crystal  symmetry  system  theory  remark  result  experiment
BeZn₄SeTe₄  #44  (001) plane strained biaxially by +1.5%, remaining dimensions unchanged  DD-r2SCANH+SOC  -  theoretical Eg 2.4 eV  -
Sr₄Sb₂O  #107  in the Sr₄Bi₂O lattice  DFT-LDA  doubtful  ⟨ε∞⟩ 9.665; orientationally averaged refractive index in the long-wavelength limit 3.109  -
YbMn₂Sb₂  #164  -  rVV10  not the ground state; doubtful: it relaxed to a cell whose proportions differ from the given one's by over 8%  formation enthalpy -0.1 eV per atom  -
SnGe₁₂Si₃  #156  -  DFT-LDA  -  formation enthalpy 0.0 eV per atom  -
tantalum tetratelluride  #124  -  optB88-vdW  -  lowest ω_opt(Γ) (< 0 if imaginary) 48.53 1/cm  -
Li2CrOF5  Cm  on the lattice of Li2MoOF5  DFT (PBEsol)  -  theoretical Eg 1.0 eV  -
Ga₅NAs₄  #44  -  HSE06 hybrid DFT  -  atomic volume 20 Å^3/atom  -
WRu2Zn  Fm-3m  -  r2SCAN-L  -  formation enthalpy -0.1 eV per atom  -
SnGeSi₄  #119  biaxial ε∥ = -0.75%, (001) plane  r2SCAN meta-GGA  -  theoretical Eg 0.5 eV  -
CaCo₃B₂  #191  -  PBEsol+DMFT  -  highest long-lived on-site d-electron moment in the paramagnetic (PM) phase 0.139 μ_B; max. d-shell μ_inst 1.371 μ_B; mass enhancement m*/m 1.347  -
TiRu2RhAl2  Cmmm  -  PET-OMat-S (machine-learned potential)  without LO-TO splitting  highest optical phonon frequency at Γ 335 1/cm  -
strontium peroxide  #71  -  DFT-LDA  -  theoretical lowest direct bandgap 2.141 eV  -
MgZnCd₂S₂Se₂  #6  -  r2SCAN+rVV10  -  formation enthalpy -1.0 eV per atom  -
Fe₂BC  #38  -  r2SCAN meta-GGA  without LO-TO splitting  highest optical phonon frequency at Γ 905 1/cm  -
BaZn2O3  Immm  -  HISS+SOC  -  theoretical Eg 4.0 eV  -
TaTiNb₄Si₄  #83  biaxial ε∥ = +0.5%, (001) plane  SOGGA  -  near-Fermi-level density of states (DOS, window half-width ≈ 0.2 eV) 0.561 states/eV per atom; strain energy 0.770 meV atom⁻¹; mean in-plane stress (negative in compression) 1.906 GPa  -
Ba₂CdTe₂F₂  #115  -  HSE06 hybrid DFT  -  formation enthalpy -2.5 eV per atom  -
Ca2HfZrSbP3  Pm  at 2 GPa  PET-MAD-S 1.6 (machine-learned potential)  without LO-TO splitting  highest optical phonon frequency at Γ 323 1/cm  -
LaTiPt₂Zn  #119  biaxial ε∥ = +0.75%, (100) plane  DFT (PBEsol)  -  near-Fermi-level density of states (DOS, window half-width ≈ 0.2 eV) 1.050 states/eV per atom; strain energy 0.345 meV atom⁻¹; mean in-plane stress (negative in compression) 0.467 GPa  -
zircon scandium vanadate  -  -  TASK  -  theoretical Eg 3.5 eV  optical gap 3.49 eV (77 K, lowest band of the luminescence excitation spectrum)
BaSrPt₂Ge₆  #38  -  HSE06 hybrid DFT  -  near-Fermi-level density of states (DOS, window half-width ≈ 0.4 eV) 0.284 states/eV per atom; arithmetic mean of the Voigt and Reuss shear moduli 44.30 GPa; Young's modulus E in the Hill approximation 113.6 GPa; maximum zone-centre phonon frequency ω_max of the modelled cell 238.2 1/cm; Poisson's ratio (Voigt–Reuss–Hill average) 0.282; longitudinal wave velocity of the polycrystalline aggregate 4.194 km s⁻¹  -
Ti3Mo2Pt  P4/mmm  at 2 GPa  rev-vdW-DF2  -  near-Fermi-level density of states (DOS, window half-width ≈ 0.2 eV) 1.000 states/eV per atom  -
rhombohedral potassium niobate  #160  (0001) plane strained biaxially by +2%, remaining dimensions unchanged  r2SCAN meta-GGA  -  nearest-neighbor distance averaged over all atoms 2.062 angstrom; distance from oxygen to the closest atom in its first coordination shell 1.884 angstrom; distance from O to its farthest first-shell neighbor 2.207 angstrom  -
KAsF₄  #5  -  r2SCAN+D3(BJ)-ATM  -  atomic volume 17 Å^3/atom  -
Si₂CGe  #122  biaxial ε∥ = -1.5%, (001) plane  r2SCAN meta-GGA  -  out-of-plane strain ε⊥ for the (001) orientation 1.116 %  -
Ti₅MoSi₂  #115  -  DFT (PBEsol)  -  atomic volume 15 Å^3/atom  -
MgMnPt₄Au₂N₂  #139  in the MgMnNi₄Au₂N₂ lattice  r2SCAN meta-GGA  -  nearest-neighbor distance averaged over all atoms 2.078 angstrom; mean distance d_avg of the 2 nearest atoms from the Pt site 1.920 angstrom  -
ZrTi₄NbN₆  #156  -  optB88-vdW  -  near-Fermi-level density of states (DOS, window half-width ≈ 0.4 eV) 0.440 states/eV per atom  -
HfSn₂S₄Se₂  #8  biaxial ε∥ = +2.4%, (001) plane  r2SCAN+D3(BJ)  without LO-TO splitting  highest optical phonon frequency at Γ 314 1/cm  -
Ca₄PAsI₂  #10  -  r2SCAN meta-GGA  -  total (electronic + ionic) dielectric constant 12  -
LaAuO₂  #166  -  WC  -  atomic volume 19 Å^3/atom  -
IrAgCu3  Cm  +1.2% biaxial strain in the (001) plane  PET-OMAD-S (machine-learned potential)  -  atomic volume 13 Å^3/atom  -